Simulation summary

MnAs (space group Pnma), (001) surface, 11.9 Å film | PBEsol | electron spin polarization in an energy window around E_F: -29.48 % | largest on-site spin moment: 2.682 μ_B
zinc telluride, film with its surfaces parallel to the (10-10) planes, thickness ≈ 7 Å, Se substituted for the outermost Te | PBEsol+D3 | ionization energy: 5.80 eV
CsI3 (space group Pnma), (001) surface, 10.1 Å film | HSE06@PBE | calculated E_g^dir: 2.773 eV [measured: bulk CsI3 (Pnma): band gap = 1.79 eV (single crystal)]
distrontium copper trioxide (space group No. 71), (010) surface, slab thickness = 6.0 Å | PBEsol | electronic density of states near the Fermi level (within about 0.2 eV): 0.375 states/eV per atom
HfPN3 (space group No. 38), silicon substitutional on phosphorus, 1 out of 6 | HSE06 | calculated largest spacing between adjacent energy levels near the Fermi level: 2.074 eV | calculated HOMO-LUMO energy gap ΔE_HL: 0.000 eV
SnGe3 (space group R3m), (11-20) surface, 12.7 Å film, hydrogen-capped | PBE | calculated E_g^dir: 0.208 eV
Pd2HgTe3 (space group No. 164) | optB88-vdW | E_f: -0.29 eV per atom
HfTiGe2 (space group No. 38) | r2SCAN (remark: doubtful) | electronic density of states near the Fermi level (within about 0.4 eV): 0.444 states/eV per atom
1T'-molybdenum(IV) telluride | LDA | V/N: 24.8 Å³/atom [measured: MoTe2 (P63/mmc): volume = 24.96 Å³/atom (diffraction)]
rocksalt rubidium bromide (space group No. 225), (001) surface, slab thickness = 6.8 Å | HSE06 | calculated E_g^dir: 5.341 eV [measured: bulk RbBr (rocksalt, Fm-3m): band gap = 7.4 eV]
In4AlP5 (space group No. 160) | PET-OMat-S (machine-learned potential) | wavenumber of the lowest-lying optical phonon at the Brillouin zone centre (negative if imaginary): 40.02 cm⁻¹
3C-carborundum | r2SCAN | max. Γ phonon freq. (computed cell): 825.4 cm⁻¹ | mixing energy relative to Si and C in the Fd-3m structure: -322.0 meV atom⁻¹
skippenite (Bi2Se2Te) (space group No. 166) | PBE0@PBE | calculated E_gap: 1.48 eV [measured: Bi2Se2Te (alloy, R-3m): band gap = 0.25 eV (ARPES at 10-80 K)]
K2MnV2O7 (space group No. 113), titanium substitutional on vanadium, 1 out of 4 | HSE06 | calculated HOMO-LUMO energy gap ΔE_HL: 1.552 eV | total spin moment per cell: 9 μ_B | largest on-site spin moment: 4.398 μ_B
NbWCN (space group No. 25), neutral antisite carbon on the nitrogen sublattice, 32-atom host supercell, chemical potentials taken from the elemental phases | PBE (remark: doubtful: it includes the strain energy of another functional's geometry) | ΔE_f: 1.48 eV
Bi3SbO4Br4 (space group No. 107) | PBE+D3(BJ) | conduction-band effective mass: 0.39 m0
CdZnSe2 (space group No. 156), (11-20) surface, slab thickness = 6.3 Å | HSE06@PBE | calculated E_gap: 2.70 eV [measured: bulk CdZnSe2 (alloy, F-43m): band gap = 2.1 eV (experimental value quoted from Adachi's 2009 compilation)]
Mg2SnSiN4 (space group No. 82), carbon substitutional on nitrogen, 1 out of 20 | r2SCAN+D3(BJ)-ATM | total spin moment per cell: 1 μ_B | largest on-site spin moment: 0.400 μ_B
Ge2PBr (space group No. 31), free-standing 2D crystal, 2L | HSE06@PBE | ionization energy: 5.72 eV
MgCd2ZnO4 (space group No. 6), neutral missing cadmium atom (site 2 of 2), 32-atom host supercell, chemical potentials taken from the elemental phases | r2SCAN (remark: doubtful: it includes the strain energy of another functional's geometry) | ΔE_f: 5.26 eV
L10 MnGa (space group No. 123), (110) surface, slab thickness = 7.7 Å | r2SCAN | electronic density of states near the Fermi level (within about 0.2 eV): 0.583 states/eV per atom | electron spin polarization in an energy window around E_F: -44.18 % | largest on-site spin moment: 3.729 μ_B
Ga2PSb (space group Pmn21), (100) surface, 4.1 Å film | PBEsol (remark: doubtful: it includes the strain energy of another functional's geometry) | surface energy γ: 0.47 J/m2
hafnium(IV) oxide, film with its surfaces parallel to the (100) planes, roughly 12 angstroms thick | HSE06@PBE | calculated E_g^dir: 5.987 eV
Sn7S2Se5 (space group C2/m), (100) surface, 8.4 Å film | r2SCAN (remark: doubtful: it includes the strain energy of another functional's geometry) | surface energy γ: 0.25 J/m2